Computed values

## β-manganese dioxide (space group P42/mnm)
HSE06 results
calculated band gap: 2.20 eV
lab value: band gap = 0.26 eV (powder)

## Cu2Se (space group P21/c)
HSE06 results
calculated band gap: 0.60 eV
lab value: Cu2Se (phase not stated): band gap = 1.2 eV (possibly direct)

## rhombohedral KHoS2 (space group R-3m)
HSE06 results
remark: 4f levels left out
calculated band gap: 3.23 eV

## Sr2AgSc2Ge2VO12 (space group I41/acd)
PBEsol results
calculated band gap: 2.24 eV

## tetragonal BaPb4O5 (space group P4/n)
HSE06 results
calculated band gap: 2.82 eV

## trigonal Rb2Hg7S8 (space group P-3m1)
HSE06 results
calculated band gap: 1.35 eV

## tetragonal ZnBe3Se4 (space group I-42m)
HSE06 results
calculated band gap: 3.54 eV

## orthorhombic ScSe2 (space group Pnma)
HSE06 results
calculated band gap: 1.70 eV